First-principles data

As measured, CaTe (Fm-3m) has an optical gap of 4.1 eV. Calculations on B2 calcium monotelluride with HSE06 hybrid DFT yield a computed Eg (direct) of 0.37 eV and a computed band gap including spin-orbit coupling of 0.36 eV.

Calculations on ferrous dititanate (FeTi₂O₅) [#63] with r²SCAN+U yield a computed Eg (direct) of 1.50 eV.

With HSE06 hybrid DFT, we obtain for Sr6Si2O [P21/c] a computed Eg (direct) of 0.66 eV.

Calculations on SrBaSiS₄ [#62] with HSE06 hybrid DFT yield a computed Eg (direct) of 3.94 eV and a computed band gap including spin-orbit coupling of 3.94 eV.

Calculations on InHg₂AgS₄ [#8] with HSE06 hybrid DFT yield a computed Eg (direct) of 0.69 eV.

With HSE06 hybrid DFT, we obtain for TiBaTeO₆ [#163] a computed Eg (direct) of 4.27 eV.

Experiment gives Ga2BaSiSe6 (trigonal, R3) a band gap of 2.88 eV. Calculations on Ga₂BaSiSe₆ [#1] with HSE06 hybrid DFT yield a computed Eg (direct) of 3.21 eV.

Calculations on In₂Zn₅Te₈ [#119] with HSE06 hybrid DFT yield a computed Eg (direct) of 1.48 eV and a computed band gap including spin-orbit coupling of 1.22 eV.

Experiment gives YScO3 (Pnma) a density of 4.931 g/cm³ (perovskite, from unit-cell volume). With r²SCAN0, we obtain for yttrium orthoscandate (YScO₃) [#62] a computed Eg (direct) of 7.54 eV, a ρ of 4.99 g cm⁻³ and a decomposition energy (negative if stable) of 15 meV per atom.

Experiment gives ZnTe (F-43m) a band gap of 2.26 eV. With HSE06 hybrid DFT, we obtain for cubic zinc telluride a computed Eg (direct) of 2.32 eV.

Measurements on VZn2N3 (alloy, P63mc) find a band gap of 2.15 eV (film, optical transmittance edge). With HSE06 hybrid DFT, we obtain for VZn₂N₃ [#36] a computed Eg (direct) of 2.67 eV, a ρ of 5.38 g cm⁻³ and a decomposition energy (negative if stable) of -42 meV per atom.

Calculations on ReV₇Ca₁₂O₃₂ [#1] with HSE06 hybrid DFT yield a computed Eg (direct) of 2.15 eV.